In4SiS4 [Cc] by r2SCAN and r2SCAN+rVV10 -> RI for light linearly polarised in the direction θ = 69° (from z), φ = 180° (from x) 3.122, RI for light linearly polarised in the direction θ = 21° (from z), φ = 0° (from x) 3.286, refractive index nb (E ∥ b) 3.617
tetragonal Sr4Bi2O [#107] by r2SCAN and r2SCAN+rVV10 -> refractive index n⊥ for polarisation normal to c 2.882, refractive index for polarisation parallel to the c-axis 2.773
triclinic AgZn3GaS5 [#1] by r²SCAN -> RI for light linearly polarised in the direction θ = 65° (from z), φ = 92° (from x) 2.376, RI for light linearly polarised in the direction θ = 25° (from z), φ = −83° (from x) 2.380, RI for light linearly polarised in the direction θ = 88° (from z), φ = −177° (from x) 2.404
orthorhombic MgZnSe2 [#31] by r²SCAN -> na 2.280, refractive index nb (E ∥ b) 2.254, refractive index for polarisation parallel to the c-axis 2.296
orthorhombic BaCaZnAs2 [#36] by r2SCAN and r2SCAN+rVV10 -> na 3.120, refractive index nb (E ∥ b) 3.107, refractive index for polarisation parallel to the c-axis 3.078
monoclinic B3AsO6 [#5] by r²SCAN -> refractive index nb (E ∥ b) 1.646, RI for light linearly polarised in the direction θ = 48° (from z), φ = 0° (from x) 1.713, RI for light linearly polarised in the direction θ = 42° (from z), φ = 180° (from x) 1.878
rhombohedral carbonyl sulfide (COS) [#160] by r²SCAN -> refractive index n⊥ for polarisation normal to c 1.459, refractive index for polarisation parallel to the c-axis 1.825 [experimental value: COS (R3m): refractive index 1.574 (film, at 670 nm, 50 K, two-angle laser interferometry)]
rhombohedral SrLaSbTe [#160] by r2SCAN and r2SCAN+rVV10 -> refractive index n⊥ for polarisation normal to c 3.075, refractive index for polarisation parallel to the c-axis 2.864
orthorhombic CaAu2GeS4 [#23] by r2SCAN and r2SCAN+rVV10 -> na 2.657, refractive index nb (E ∥ b) 2.413, refractive index for polarisation parallel to the c-axis 2.432
tetragonal Cu2MgSiS4 [#121] by r²SCAN -> refractive index n⊥ for polarisation normal to c 2.432, refractive index for polarisation parallel to the c-axis 2.520
monoclinic Mg3TeSe2 [#9] by r2SCAN and r2SCAN+rVV10 -> RI for light linearly polarised in the direction θ = 55° (from z), φ = 0° (from x) 2.130, refractive index nb (E ∥ b) 2.131, RI for light linearly polarised in the direction θ = 35° (from z), φ = 180° (from x) 2.133
monoclinic YHfF7 [#4] by r²SCAN -> RI for light linearly polarised in the direction θ = 79° (from z), φ = 0° (from x) 1.475, refractive index nb (E ∥ b) 1.482, RI for light linearly polarised in the direction θ = 11° (from z), φ = 180° (from x) 1.486
tetragonal NH4AgWS4 [#82] by r2SCAN and r2SCAN+rVV10 -> refractive index n⊥ for polarisation normal to c 2.153, refractive index for polarisation parallel to the c-axis 2.414
triclinic Al11O15N [#1] by r²SCAN -> RI for light linearly polarised in the direction θ = 52° (from z), φ = −174° (from x) 1.746, RI for light linearly polarised in the direction θ = 50° (from z), φ = −41° (from x) 1.756, RI for light linearly polarised in the direction θ = 64° (from z), φ = 73° (from x) 1.759
trigonal SrNbAsO6 [#149] by r²SCAN -> refractive index n⊥ for polarisation normal to c 2.046, refractive index for polarisation parallel to the c-axis 1.730
orthorhombic Sr2MgSb2 [#36] by r²SCAN -> na 2.928, refractive index nb (E ∥ b) 2.861, refractive index for polarisation parallel to the c-axis 2.875
BiMg2ScO6 [R3] by r²SCAN -> refractive index n⊥ for polarisation normal to c 2.098, refractive index for polarisation parallel to the c-axis 2.075
TlGe3TaO9 [P-6c2] by r²SCAN -> refractive index n⊥ for polarisation normal to c 1.831, refractive index for polarisation parallel to the c-axis 1.852
tetragonal BaSr3Bi2O [#107] by r2SCAN and r2SCAN+rVV10 -> refractive index n⊥ for polarisation normal to c 2.914, refractive index for polarisation parallel to the c-axis 2.783
rhombohedral YBiO3 [#161] by r²SCAN -> refractive index n⊥ for polarisation normal to c 2.219, refractive index for polarisation parallel to the c-axis 2.184
orthorhombic RbMgPO4·6H2O [#31] by r²SCAN -> na 1.504, refractive index nb (E ∥ b) 1.507, refractive index for polarisation parallel to the c-axis 1.506
hexagonal La4NS3Cl3 [#186] by r²SCAN -> refractive index n⊥ for polarisation normal to c 2.250, refractive index for polarisation parallel to the c-axis 2.324
SrSiTeO6 [P312] by r²SCAN -> refractive index n⊥ for polarisation normal to c 1.816, refractive index for polarisation parallel to the c-axis 1.677
tetragonal MgGaAlSe4 [#82] by r²SCAN -> refractive index n⊥ for polarisation normal to c 2.322, refractive index for polarisation parallel to the c-axis 2.369
fresnoite-type barium titanium germanate [#100] by r²SCAN -> refractive index n⊥ for polarisation normal to c 1.823, refractive index for polarisation parallel to the c-axis 1.789
orthorhombic C12H6N2O4Pb [#31] by r2SCAN and r2SCAN+rVV10 -> na 2.256, refractive index nb (E ∥ b) 1.647, refractive index for polarisation parallel to the c-axis 1.823
monoclinic MgSnAsP [#9] by r2SCAN and r2SCAN+rVV10 -> RI for light linearly polarised in the direction θ = 87° (from z), φ = 0° (from x) 2.931, refractive index nb (E ∥ b) 2.935, RI for light linearly polarised in the direction θ = 3° (from z), φ = 180° (from x) 3.044
tetragonal Ga3AlP4 [#121] by r²SCAN -> refractive index n⊥ for polarisation normal to c 2.969, refractive index for polarisation parallel to the c-axis 2.971
Y2Si3O3N4 melilite by r²SCAN -> refractive index n⊥ for polarisation normal to c 2.045, refractive index for polarisation parallel to the c-axis 2.042
hexagonal Na6ZnS4 [#186] by r²SCAN -> refractive index n⊥ for polarisation normal to c 1.895, refractive index for polarisation parallel to the c-axis 1.910
triclinic ZnInGaTe2Se2 [#1] by r²SCAN -> RI for light linearly polarised in the direction θ = 82° (from z), φ = 4° (from x) 2.757, RI for light linearly polarised in the direction θ = 55° (from z), φ = 100° (from x) 2.766, RI for light linearly polarised in the direction θ = 36° (from z), φ = −97° (from x) 2.857
Hf2(PO4)2(SO4) [Cc] by r²SCAN -> RI for light linearly polarised in the direction θ = 10° (from z), φ = 0° (from x) 1.625, refractive index nb (E ∥ b) 1.648, RI for light linearly polarised in the direction θ = 80° (from z), φ = 180° (from x) 1.649